Simulation summary

K3Zn2F7 (I4/mmm) by r2SCAN+D3(BJ)-ATM => volume 14.3 Å³/atom; vs experiment: volume = 14.54 Å³/atom (diffraction)
SrPdH4 (Immm) by vdW-DF2 => volume 13.2 Å³/atom